Computed values

compound & space group & system & theory & remark & result & experiment \\
\hline
orthorhombic ThSi & Pnma & - & DFT-LDA & - & unit-cell parameter a 7.892 Å; unit-cell edge length b 4.042 Å; lattice parameter c 5.802 Å & a = 7.88, b = 4.15, c = 5.89 Å (diffraction, on the paper's own axes) \\
K3YF6 & P21/c & - & GGA-PBE & - & formation energy per atom -3.34 eV per atom & - \\
CuSiO₃·H₂O dioptase & - & - & r²SCAN+D4 & - & spin moment of copper 0.70 Bohr magnetons & - \\
C15b ZrNi₅ & - & - & rVV10 & - & spin moment of zirconium 0.02 Bohr magnetons; spin moment of nickel 0.28 Bohr magnetons & - \\
spinel ZnMn₂O₄ & - & - & SCAN & - & formation energy per atom -1.99 eV per atom & formation enthalpy = -1337 kJ/mol, or -1.9796 eV/atom (hetaerolite, 298.15 K) \\
spinel ZnFe₂O₄ & Fd-3m & - & GGA-PBE & - & calculated VBM–CBM gap 0.37 eV & band gap = 1.9 eV (spinel) \\
Y3Fe5O12 & Ia-3d & - & BLYP & - & compression modulus 137 GPa & bulk modulus = 163.1 GPa (garnet, single crystal, 298 K, from single-crystal stiffnesses) \\
B20 FeGe & P213 & - & PBE+D3 & - & atomic volume 12.3 Å³/atom & volume = 12.89 Å³/atom (diffraction) \\
dolerophanite (Cu₂O(SO₄)) & - & - & HSE & - & calculated smallest direct gap 3.48 eV & - \\
mullite-type BiMn₂O₅ & - & - & rVV10, Reuss's bound, as under hydrostatic pressure & - & compression modulus 141 GPa & bulk modulus = 138 GPa (synchrotron powder XRD in diamond anvil cell) \\
LiFePO4 & Pnma & - & r²SCAN+rVV10 & - & unit-cell parameter a 10.220 Å; unit-cell edge length b 5.972 Å; lattice parameter c 4.655 Å & a = 10.336, b = 6.006, c = 4.693 Å (293 K, diffraction, on the paper's own axes) \\
Cs2TlAgBr6 & Fm-3m & - & rev-vdW-DF2 & - & unit-cell parameter a 11.121 Å & a = 11.08 Å \\
C15 GdFe2 & Fd-3m & - & PBE+D3 & - & unit-cell parameter a 7.167 Å & a = 7.367 Å (as prepared, not degassed, possible hydrogen contamination) \\
LiCuVO4 & Imma & - & GGA-PBEsol & of the electrons alone, at long wavelengths & refractive index n 2.76; birefringence 0.864 & - \\
rock-salt AgF & - & - & rev-vdW-DF2 & the same as without the splitting, since it is a metal in rev-vdW-DF2 & highest vibrational frequency at Γ including longitudinal-transverse optical splitting 182 cm⁻¹ & zone-centre LO phonon = 9.6 THz (NaCl structure) \\
hcp Ho & - & - & GGA-PBE & 4f moments left out & spin moment of holmium 0.00 Bohr magnetons & ordered moment = 9.7 μB (for Ho, approximate, conical spin arrangement about c axis, neutron diffraction) \\
alpha-MnAs & - & - & HSE06+D3 & - & spin moment of manganese 4.12 Bohr magnetons; spin moment of arsenic 0.24 Bohr magnetons & ordered moment = 3.3 μB (for Mn, at 4 K, by neutron diffraction), ordered moment = 0.23 μB (NiAs type, for As, magnitude only, polarized neutron diffraction) \\
naquite (FeSi) & - & - & HSEsol & - & calculated smallest direct gap 0.38 eV & smallest direct gap = 0.08 eV (single crystal, 4.2 K, infrared reflectivity and THz spectroscopy) \\
smithsonite (ZnCO₃) & R-3c & - & rVV10 & - & compression modulus 124 GPa & bulk modulus = 124 GPa (compression equation of state) \\
SrSn2Se4 & Fdd2 & - & vdW-DF2 & - & formation energy per atom -0.87 eV per atom & - \\
cubic BaSnO₃ & Pm-3m & - & r²SCANh & - & elastic constant C33 304 GPa; elastic constant C44 108 GPa; elastic constant C66 108 GPa & - \\
schafarzikite (FeSb₂O₄) & - & - & RPBE & without LO-TO splitting & ω_max(Γ) 666 cm⁻¹ & highest zone-centre phonon = 709 cm⁻¹ (polarised Raman) \\
monoclinic Ag₂Te & - & - & DFT-LDA & - & calculated VBM–CBM gap 0.00 eV & band gap = 0.06 eV \\
cubic PtAs₂ & Pa-3 & - & vdW-DF-cx & - & longitudinal elastic wave velocity 5.06 km/s; S-wave velocity VS 2.92 km/s; characteristic Debye temperature Θ 366 K & Debye temperature = 325 K (approximate) \\
hexagonal TiMn₂ & P6₃/mmc & - & GGA-PBEsol & - & atomic volume 12.2 Å³/atom & volume = 13.27 Å³/atom (diffraction) \\
LBO (LiB₃O₅) & - & geometry: r2SCAN & RPA & - & formation energy per atom -2.63 eV per atom & formation enthalpy = -1113.7 kcal/mol for Li2B6O10, or -2.683 eV/atom (polycrystal, 298 K, solution calorimetry) \\
Ta & Im-3m & - & MS2 & - & total magnetic moment per atom 0.00 μB per atom & - \\
Be4B & P4/nmm & - & GGA-PBEsol & - & compression modulus 141 GPa & bulk modulus = 123 GPa (298 K, adiabatic) \\
cerussite (PbCO₃) & Pnma & - & r²SCAN+rVV10 & - & atomic volume 13.2 Å³/atom & volume = 13.54 Å³/atom (diffraction) \\
A15 V₃Si & - & - & vdW-DF3-opt2 & - & isotropic shear modulus 46.1 GPa; polycrystalline Young's modulus E 129 GPa; isotropic transverse contraction ratio 0.395; elastic constant C11 239 GPa; elastic constant C12 187 GPa; elastic constant C13 187 GPa & Young's modulus = 213 GPa (ultrasonic), Poisson's ratio = 0.298, C11 = 233.6 GPa (single crystal, 77 K, ultrasonic), C12 = 120.9 GPa (A15, single crystal, 298 K) \\
orthorhombic YFeO₃ & Pnma & structure from r2SCAN with a Hubbard U correction & r²SCANh & - & calculated VBM–CBM gap 3.10 eV & band gap = 2.6 eV (n-type) \\
B2 HfRu & Pm-3m & - & LAK & - & atomic volume 17.5 Å³/atom & volume = 16.77 Å³/atom (diffraction) \\